First-principles data

* C4H10 (#14), (001) in-plane biaxial strain of -1.2%: rVV10 total energy per atom referenced to zero strain 0.387 meV/atom, direction-averaged in-plane stress σ_ip (positive for tension) -0.319 GPa
* W2GaC (#166): RPA@r2SCAN heat of formation 0.1 eV per atom
* CrV2ZnN (#123), fixed CrFe2ZnN cell: SevenNet-0 (machine-learned potential) single-crystal elastic constant C44 29.11 GPa, Poisson's ratio ν_H in the Hill approximation 0.416, speed of sound (longitudinal, polycrystalline) 7.793 km/s, aggregate shear-wave velocity V_S 2.952 km/s, elastic-constant Debye temperature T_D 451.1 K
* Ba2SrFeSe6 (I4/m): DFT (PBEsol) heat of formation -1.2 eV per atom
* K2PdS2 (#36): HSE06 hybrid DFT calculated band gap 2.4 eV
* Be3HgSe4 (#215): GFN1-xTB (tight binding) bulk modulus 74 GPa
* Mn6Fe3Co2Ni (#8), (001) in-plane biaxial strain of +1.5%: HSEsol near-Fermi-level density of states (DOS, window half-width ≈ 0.4 eV) 0.831 states/eV per atom
* MoVPt2S8 (#3), fixed MoVPt2Se8 cell: DFT (PBEsol) net magnetization 0.1 Bohr magnetons per atom
* PbZn7S7Se (#156): DFT (PBEsol) heat of formation -0.7 eV per atom
* Th3P4-type La3S4: r2SCAN meta-GGA calculated band gap 0.0 eV
* MgCdSeTe (R3m), -2% biaxial strain in the (10-10) plane: HSE06 hybrid DFT V/N 30 A^3/atom
* WCo2 (#227), ferromagnetic: r2SCAN meta-GGA (remark: doubtful: it includes the strain energy of another functional's geometry) heat of formation 0.1 eV per atom
* Ba3MoN3 (#63): PET-OMat-S (machine-learned potential) VRH shear modulus G 21.12 GPa, modulus of elasticity (Hill average) 54.84 GPa, Poisson's ratio ν_H in the Hill approximation 0.298, speed of sound (longitudinal, polycrystalline) 3.620 km/s, aggregate shear-wave velocity V_S 1.941 km/s, elastic-constant Debye temperature T_D 226.0 K
* ordered In4.5Ga0.5Pb (#123), (010) in-plane biaxial strain of +1.5%: BEEF-vdW V/N 30 A^3/atom
* ScNbInC (P-3m1): MACE-MPA-0 (machine-learned potential) V/N 17 A^3/atom
* tetragonal SrHfO3: DFT (PBEsol) average electron effective mass 0.62 m₀
* MgSc5Ni3Au3 (#44): r2SCAN meta-GGA V/N 17 A^3/atom
* YRu2AsP (#107): DFT (PBEsol) near-Fermi-level density of states (DOS, window half-width ≈ 0.2 eV) 0.387 states/eV per atom, VRH shear modulus G 87.31 GPa, modulus of elasticity (Hill average) 222.7 GPa, single-crystal elastic constant C11 308.0 GPa, single-crystal elastic constant C12 123.4 GPa, single-crystal elastic constant C13 98.83 GPa
* Al6N5P (#146): DFT (PBEsol) (remark: without LO-TO splitting) top zone-centre optical mode 699 cm^-1
* AgAlTiO4 (#82): MACE-MPA-0 (machine-learned potential) V/N 16 A^3/atom
* In2ZrBr2I4 (#12): OFR2 calculated smallest valence-to-conduction band gap at the same k-point 1.860 eV
* Y2ScInN4 (I-4m2): DFT (PBEsol) optical transition energy (median) 4.281 eV
* La2FeCoO6 (R-3): HSE06 hybrid DFT net magnetization 0.5 Bohr magnetons per atom
* Cs2AgSiBr5Cl (#107): HSE06 hybrid DFT (remark: doubtful: this method may have relaxed the cell to another structure than the given one) near-Fermi-level density of states (DOS, window half-width ≈ 0.2 eV) 0.165 states/eV per atom, VRH shear modulus G 6.80 GPa, modulus of elasticity (Hill average) 17.60 GPa, single-crystal elastic constant C11 39.87 GPa, single-crystal elastic constant C12 18.19 GPa, single-crystal elastic constant C13 12.63 GPa
* BaLi2O2 (I41/amd): MACE-MPA-0 (machine-learned potential) VRH shear modulus G 26.23 GPa, modulus of elasticity (Hill average) 68.03 GPa, single-crystal elastic constant C11 89.59 GPa, single-crystal elastic constant C12 17.62 GPa, single-crystal elastic constant C13 46.69 GPa, single-crystal elastic constant C33 125.9 GPa
* La2Ir4GeSi3 (#115), (001) in-plane biaxial strain of -1.2%: r2SCAN meta-GGA total energy per atom referenced to zero strain 4.598 meV/atom, direction-averaged in-plane stress σ_ip (positive for tension) -3.366 GPa
* LiAcFeH6 (#156), under uniaxial strain of -1.5% in the [0001] direction, other dimensions fixed: B3LYP calculated smallest valence-to-conduction band gap at the same k-point 3.118 eV
* TaPd2 (Immm): PET-OMat-S (machine-learned potential) V/N 16 A^3/atom [experiment: volume = 15.36 Å³/atom (diffraction)]
* Sr2Si3O8 (#12): HSE06 hybrid DFT onset of the high-absorption region (α ≥ 10/μm) 7.322 eV, reflectance (589 nm) 7.148 %, real refractive index (589 nm) 1.730, k at 589 nm 0.000, real refractive index (193 nm) 1.961, k at 193 nm 0.051
* B2AsN (#115): HSE06 hybrid DFT elastic-constant Debye temperature T_D 954.8 K
* Ge2H12Ga2N2 (#14): HSE06 hybrid DFT (remark: doubtful: it includes the strain energy of another functional's geometry) heat of formation -0.1 eV per atom
* Ti4InSiC2 (#187): r2SCAN meta-GGA lattice parameter a 3.093 Å, lattice constant c 13.45 Å, ρ_calc 5.339 g/cc, average nearest-neighbor distance 2.298 Å